How well do first-principles methods describe C6H10O2N2·H2O (P-1)?

Volume. Calculations give 8.02 Å³/atom with r2SCAN+rVV10. Experiment gives 8.55 Å³/atom (diffraction).